[GFN1-xTB (tight binding)] trigonal ordered Ge0.125Si0.875C [P3m1, #156], -0.75% uniaxial strain along [0001]: volume per atom = 11 Å3/atom
[PBE+D3(BJ)] alpha-Bi2Se3: volume per atom = 28 Å3/atom [measured: volume = 28.38 Å³/atom (diffraction)]
[GGA-PBEsol] rhombohedral GaBSb2 [R3m, #160]: volume per atom = 23 Å3/atom
[PET-OMAD-S (machine-learned potential)] Ta3VO10 [Pm], at 5 GPa: volume per atom = 13 Å3/atom
[GGA-PBE] K2PtCl6-type Rb2MoCl6: volume per atom = 29 Å3/atom
[PBEsol+U] SrLa [Cmmm]: volume per atom = 41 Å3/atom
[vdW-DF-cx] bcc Ag: volume per atom = 17 Å3/atom [measured: Ag (Fm-3m): volume = 17.05 Å³/atom (293 K, diffraction)]
[GGA-PBEsol] NbSi7C8 [P3m1], +3% biaxial strain in the (0001) plane: volume per atom = 11 Å3/atom
[rev-vdW-DF2] monoclinic Ti-Nb-Al compound TiNbAl6 [C2/m, #12], -2% biaxial strain in the (100) plane: volume per atom = 15 Å3/atom
[EAM (force field)] tetragonal Ni-Al compound Ni15Al4 [P4/mmm, #123]: volume per atom = 11 Å3/atom
[GGA-PBE] rhombohedral vanadium nickel aluminum oxide (VNi2AlO6) [R3, #146]: volume per atom = 9 Å3/atom
[GGA-PBEsol] triclinic ordered NbAs0.75P0.25 [P1, #1], P1 order with 50% unlike pairs: volume per atom = 17 Å3/atom
[GGA-PBEsol] cubic KLaZrNbO6 [F-43m, #216], at 10 GPa: volume per atom = 13 Å3/atom
[rigid-ion Morse (force field)] GeSi3O8 [Pmmm]: volume per atom = 9 Å3/atom
[GGA-PBE] trigonal CdSiNSb [P3m1, #156], at 1.5 GPa: volume per atom = 21 Å3/atom
[GGA-PBEsol] CaY2CrO6 [R-3], -1% biaxial strain in the (0001) plane: volume per atom = 12 Å3/atom
[PBE+D3(BJ)] MoSeTe [P-3m1], -2.4% biaxial strain in the (0001) plane: volume per atom = 21 Å3/atom
[GFN1-xTB (tight binding)] monoclinic ordered In0.75Al0.25N [Pm, #6]: volume per atom = 16 Å3/atom
[MACE-MPA-0 (machine-learned potential)] tetragonal hafnium zirconium titanium oxide (Hf2ZrTiO8) [I-42m, #121]: volume per atom = 11 Å3/atom
[SCAN] cubic BaTiO3 [Pm-3m, #221], +2.4% biaxial strain in the (001) plane: volume per atom = 13 Å3/atom [measured: unstrained BaTiO3 (Pm-3m): volume = 12.87 Å³/atom (diffraction)]
[PW91] Bi2ScAlO6 [P4/mmm]: volume per atom = 12 Å3/atom
[MACE-MPA-0 (machine-learned potential)] orthorhombic ordered InTe0.5S0.5 [Fmmm, #69]: volume per atom = 31 Å3/atom
[GGA-PBEsol] trigonal Zn4SSe2Te [P3m1, #156]: volume per atom = 23 Å3/atom
[SevenNet-0 (machine-learned potential)] rhombohedral MgZnNI [R3m, #160]: volume per atom = 18 Å3/atom
[GGA-PBE] hexagonal tantalum vanadium nitride (TaVN2) [P-6m2, #187]: volume per atom = 10 Å3/atom
[GGA-PBE] monoclinic Lu2O3 [C2/m, #12]: volume per atom = 13 Å3/atom [measured: Lu2O3 (I213): volume = 14.02 Å³/atom (diffraction)]
[GGA-PBEsol] trigonal Al6PAs5 [P3m1, #156]: volume per atom = 22 Å3/atom
[GFN1-xTB (tight binding)] tetragonal tungsten sulfide (WS3) [P4/nmm, #129], at 6 GPa: volume per atom = 24 Å3/atom
[GGA-PBEsol] rhombohedral sodium bismuth selenide (NaBiSe2) [R3m, #160]: volume per atom = 33 Å3/atom
[GGA-PBE] Fe2RhNi [P4/mmm]: volume per atom = 13 Å3/atom
[GFN1-xTB (tight binding)] monoclinic W3MoTeSe7 [Pm, #6], -1.5% biaxial strain in the (001) plane (remark: doubtful: it relaxed to a cell whose proportions differ from the given one's by over 8%): volume per atom = 19 Å3/atom
[GGA-PBEsol] trigonal Nb3CO2 [P-3m1, #164]: volume per atom = 11 Å3/atom